Simulation summary

Task: estimate the r2SCAN result for AlB3N4 (Amm2) (remark: doubtful).
Answer: orientationally averaged effective hole mass (harmonic average) 1.341 mₑ

When Mg2O4Si (Pnma) at ambient pressure is measured, the volume is 10.37 Å³/atom (diffraction).
Task: estimate the PBE result for α-Mg<sub>2</sub>O<sub>4</sub>Si (under 5 GPa).
Answer: volume 10 Å3/atom